Cd4SSe2Te [P-4m2]
functional: hybrid DFT (HSE06)
computed smallest direct gap: 1.342 eV

ordered Ga$_{0.625}$In$_{0.375}$N [P3m1, trigonal]
functional: DD-RSH-CAM
computed smallest direct gap: 1.627 eV

Al2S3 [C2/m]
functional: r²SCAN50
computed smallest direct gap: 5.910 eV
experiment: Al2S3 (α, P61): band gap = 4.1 eV (300 K)

RuSe$_{2}$ [C2/m, monoclinic], shear strain of +1.2% between the [001] and [010] directions
functional: HSE06+D3(BJ)
remark: doubtful: the gap is so narrow that the bands may be crossed or inverted
computed smallest direct gap: 0.432 eV

ordered AlP$_{0.5}$Sb$_{0.5}$ [R3m, rhombohedral], -1.2% (0001) biaxial strain
functional: LC-ωPBE
computed smallest direct gap: 5.679 eV

Na2HgSe2 [I4/mmm], +1.6% biaxial strain in the (001) plane
functional: hybrid DFT (HSE06)
computed smallest direct gap: 2.399 eV

Ba$_{6}$ZrTe$_{3}$Se$_{5}$ [Fmm2, orthorhombic]
functional: SG4
computed smallest direct gap: 1.454 eV

CsRbCdCa2O4 [Cm]
functional: DD-RSH-CAM
computed smallest direct gap: 4.301 eV

Cd$_{6}$Se$_{4}$TeS [Cm, monoclinic]
functional: PBE0-1/3
computed smallest direct gap: 2.346 eV

ordered Mg$_{0.25}$Zn$_{0.75}$S$_{0.5}$Se$_{0.5}$ [Amm2, orthorhombic]
functional: hybrid DFT (HSE06)
computed smallest direct gap: 2.843 eV

LaPtI [P$\bar{3}$m1, trigonal]
functional: M06-SX
computed smallest direct gap: 1.517 eV

LuMgPO [R-3m]
functional: TASK
computed smallest direct gap: 3.288 eV

CaBi2S4 [Cmcm]
functional: DD-r²SCANH+SOC
computed smallest direct gap: 0.934 eV

ordered Cd$_{0.8}$Hg$_{0.2}$S$_{0.8}$Te$_{0.2}$ [I$\bar{4}$m2, tetragonal]
functional: hybrid DFT (HSE06)
computed smallest direct gap: 1.132 eV

PtTeBr$_{2}$ [P2$_{1}$/m, monoclinic], fixed PtTeCl$_{2}$ cell
functional: hybrid DFT (HSE06)
computed smallest direct gap: 1.807 eV

AlTe [R$\bar{3}$m, rhombohedral], -0.75% (0001) biaxial strain
functional: HSE06+D3(BJ)
computed smallest direct gap: 2.445 eV

ZrGeO$_{4}$ [I4$_{1}$/amd, tetragonal]
functional: DD-r²SCANH
computed smallest direct gap: 7.412 eV

In$_{2}$BP$_{3}$ [I$\bar{4}$m2, tetragonal]
functional: M11
computed smallest direct gap: 5.447 eV

K$_{3}$ScCl$_{6}$ [R$\bar{3}$, rhombohedral], uniaxial ε_[0001] = +2.4%, ε$_{⊥}$ = 0
functional: hybrid DFT (HSE06)
computed smallest direct gap: 5.858 eV
energy relative to the unstrained cell: 1.272 meV/atom
uniaxial stress, positive in tension: 0.540 GPa

Li$_{2}$BeZnSb$_{2}$ [P$\bar{4}$m2, tetragonal]
functional: DSH
computed smallest direct gap: 1.318 eV

NaSnBr3 [Cmc21, orthorhombic], biaxial ε∥ = +0.5%, (010) plane
functional: hybrid DFT (HSE06)
computed smallest direct gap: 3.188 eV

ordered AlP$_{0.75}$As$_{0.25}$ [Amm2, orthorhombic]
functional: DFT (r2SCAN)
computed smallest direct gap: 1.782 eV

SiP [R3m, rhombohedral], +3% [1$\bar{1}$00] uniaxial strain
functional: r²SCAN+D3(BJ)
computed smallest direct gap: 1.872 eV
experiment: unstrained SiP (Cmc21): band gap = 1.71 eV

CaSnF$_{6}$ [P312, trigonal]
functional: DFT-LDA
computed smallest direct gap: 5.601 eV